Calculated properties

zinc-blende indium(III) phosphide (+2.4% uniaxial strain along [001]) was studied in Vashishta (force field), where its mean atomic volume equals 25 Å³/atom. In the lab, unstrained InP (F-43m) shows a volume of 25.27 Å³/atom (diffraction).
cuprite-type argentous oxide (-2.4% biaxial strain in the (001) plane) was studied in PBE+D3(BJ), where its mean atomic volume equals 18 Å³/atom. Measurements on unstrained Ag2O (Pn-3m) find a volume of 17.98 Å³/atom (diffraction).
Within PBEsol, tetragonal Na₃Cl₂Br (space group I4/mmm) (+2% biaxial strain in the (110) plane) is found to have a mean atomic volume of 24 Å³/atom.
TaSiCSn (space group Pmm2) (at 5 GPa) was studied in PET-OMat-S (machine-learned potential), where its mean atomic volume equals 16 Å³/atom.
cubic Co₂Hf (space group Fd3̄m) (-0.5% biaxial strain in the (001) plane) was studied in MACE-MPA-0 (machine-learned potential), where its mean atomic volume equals 14 Å³/atom. Experimentally, unstrained Co2Hf (Fd-3m) has a volume of 13.68 Å³/atom (diffraction).
Ba2Fe4P3Br3 (space group Amm2) (-3% uniaxial strain along [100]) was studied in PBEsol, where its mean atomic volume equals 22 Å³/atom.
VSnS4 (space group Cmmm) (at 3 GPa) was studied in PBE, where its mean atomic volume equals 20 Å³/atom.
CoNi4Si10 (space group Immm) (+3% uniaxial strain along [001]) was studied in PBE, where its mean atomic volume equals 13 Å³/atom.
Within PET-OMat-S (machine-learned potential), orthorhombic AgLi₄Cl₅ (space group Immm) is found to have a mean atomic volume of 18 Å³/atom.
Within PBEsol, CdZnAsF (space group P-6m2) (at 6 GPa) is found to have a mean atomic volume of 19 Å³/atom.
In4GaP2Sb3 (space group R3m) (+0.8% uniaxial strain along [0001]) was studied in PBE+D3(BJ), where its mean atomic volume equals 30 Å³/atom.
Within LDA, VHfTa2Ge2 (space group Amm2) (at 6 GPa) is found to have a mean atomic volume of 16 Å³/atom.
Within MACE-MPA-0 (machine-learned potential), rhombohedral GaIn₂ScO₆ (space group R3) (+2.4% biaxial strain in the (0001) plane) is found to have a mean atomic volume of 12 Å³/atom.
Within Tersoff (force field), monoclinic CSi₇ (space group Pm) (-1.5% uniaxial strain along [100]) is found to have a mean atomic volume of 17 Å³/atom.
Within SevenNet-0+D3(BJ) (machine-learned potential), monoclinic CdZn₃Mg₂O₆ (space group Cm) (-1.5% uniaxial strain along [010]) is found to have a mean atomic volume of 13 Å³/atom.
trigonal Sc₂GaN₃ (space group P3̄m1) was studied in MACE-MPA-0 (machine-learned potential), where its mean atomic volume equals 11 Å³/atom.
Within PET-OMat-S (machine-learned potential), orthorhombic W₂GeSi₃ (space group Imma) (at 6 GPa) is found to have a mean atomic volume of 14 Å³/atom.
Within CHGNet 0.3.0 (machine-learned potential), trigonal PdNi (space group P3̄m1) (-1.5% uniaxial strain along [11-20]) is found to have a mean atomic volume of 13 Å³/atom.
Within PET-OMAD-S (machine-learned potential), tetragonal Pb₃S₂Se (space group I4/mmm) is found to have a mean atomic volume of 27 Å³/atom.
Within PBEsol, cubic HoCs₃Br₆ (space group Fm3̄m) (at 1.5 GPa) is found to have a mean atomic volume of 41 Å³/atom.
rock-salt zirconium monoarsenide was studied in PBEsol, where its mean atomic volume equals 20 Å³/atom. Measurements on ZrAs (P63/mmc) find a volume of 20.16 Å³/atom (diffraction).
Si6C5Ge (space group Cm) was studied in PET-OMat-S (machine-learned potential), where its mean atomic volume equals 12 Å³/atom.
cubic BiRbO₃ (space group Pm3̄m) was studied in PET-OMat-S (machine-learned potential), where its mean atomic volume equals 16 Å³/atom.
Within BLYP, HfTiMo2 (space group P2/m) (at 3 GPa) is found to have a mean atomic volume of 17 Å³/atom.
Within PBEsol, rhombohedral AlGa₂InSb₄ (space group R3m) is found to have a mean atomic volume of 30 Å³/atom.
Within PET-OMat-S (machine-learned potential), monoclinic Pb₃SeTe₂ (space group C2/m) is found to have a mean atomic volume of 34 Å³/atom.
Within PBE+SOC, TaW2Mo (space group F-43m) is found to have a mean atomic volume of 16 Å³/atom.
Within PBE, orthorhombic AlNi₅Dy (space group Pnma) is found to have a mean atomic volume of 13 Å³/atom.
Within AM05, wolframite-type magnesium tungsten oxide (space group P2/c) is found to have a mean atomic volume of 11 Å³/atom. In the lab, it shows a volume of 10.98 Å³/atom (diffraction).
Within MACE-MPA-0 (machine-learned potential), Cs3As5O9 (space group P31m) is found to have a mean atomic volume of 25 Å³/atom. When Cs3As5O9 (P31m) is measured, the volume is 21.95 Å³/atom (diffraction).
w-boron nitride (-1.5% uniaxial strain along [11-20]) was studied in PBEsol, where its mean atomic volume equals 6 Å³/atom. Experimentally, unstrained BN (F-43m) has a volume of 5.91 Å³/atom (diffraction).
Within PET-OMAD-S (machine-learned potential), rhombohedral AgLaO₂ (space group R3̄m) (at 10 GPa) (remark: doubtful: it relaxed to a cell whose proportions differ from the given one's by over 8%) is found to have a mean atomic volume of 17 Å³/atom.